Ti2GeO6 (P42/mnm) | r²SCAN | average volume per atom: 10.1 A^3/atom
Ni4Ga3Ge (R3) | r²SCAN | mass per unit volume: 8.73 g/cm³ | energy relative to the most stable decomposition products: 12 meV per atom | cohesion energy: 4.23 eV/atom | density of states at the Fermi level: 0.24 per eV per atom
Ca2Rh3P (R-3m) | phonons alone in r2SCAN, at 300 K | electron mean free path λ at 300 K (r2SCAN, with any SOC correction): 5.0 nm | phonon-limited electrical resistivity at 300 K (r2SCAN, including any spin-orbit correction): 36.50 μΩ cm
ScPdGe (P-62m) | r²SCAN | calculated energy gap: 0.00 eV [lab value: band gap = 0 eV (a metal, no gap)]
beta-NiUO4 | r2SCAN+U | average volume per atom: 12.1 A^3/atom
RhGeAs (P2_1/c) | r2SCAN+rVV10 | modulus of rigidity: 82 GPa | modulus of elasticity: 208 GPa
Ag2HgSe2 (P2_1/c) | r2SCAN+rVV10 | formation energy from the elements: -0.17 eV/atom
ScZr3N4 (R-3m) | r²SCAN | modulus of rigidity: 163 GPa | modulus of elasticity: 401 GPa
PrGeO (R-3m) | r²SCAN | min. mode Gruneisen parameter at Γ (wavenumbers over 50 cm⁻¹): 0.74 | Grüneisen parameter γ of the highest Γ-point mode: 0.74 | pressure derivative of the highest zone-centre vibrational frequency: 3.07 cm⁻¹ per GPa | frequency of the highest optical mode at q = 0 neglecting LO–TO splitting: 403 cm^-1 | pressure derivative of the highest Raman-active phonon frequency: 3.07 cm⁻¹ per GPa | hydrostatic bulk modulus: 97 GPa
Ca2FeO3Cl (P4/nmm) | a symmetry test for piezoelectricity | maximum energy harvesting figure of merit e31,f²/ε: 0.0 GPa | hydrostatic piezoelectric charge coefficient: 0.0 pC/N | largest shear component of the piezoelectric tensor d_ij: 0.0 pC/N | highest piezoelectric coupling k² for thickness-shear vibration: 0.0 %
CuHg2BS4 (I-42m) | r2SCAN+D4 | formation energy from the elements: -0.28 eV/atom
Cd2Sn2SbP3 (C2) | r2SCAN+rVV10 | κ_L along the highest-κ direction at 300 K (r2SCAN, BTE): 9.32 W m-1 K-1
NaCuO (I4/mmm), temperature: 300, carriers: holes, doping: 19 | r2SCAN's bands with HSE06's correction to the gap (with spin-orbit coupling) | calculated E_gap with SO coupling: 2.64 eV
BaAl4O7 (C2/c) | HSE | formation energy from the elements: -3.17 eV/atom
Hg2CdTe3 (Imm2), carriers: holes, per-atom: 0.05 | r²SCAN | superconducting T_c at 0.05 holes/atom (r2SCAN): 0.0 K | superconducting critical temperature T_c at a hole doping of 0.05 per atom (anisotropic theory, r2SCAN): 0.0 K | electron-phonon coupling strength calculated with r2SCAN at a hole concentration of 0.05 per atom: 0.155 | Allen–Dynes log-average phonon frequency (0.05 holes/atom, r2SCAN): 5.1 meV
Cd5TeS4 (I-4m2) | r²SCAN | calculated Kane energy E_P of the lowest direct interband transition: 2.99 eV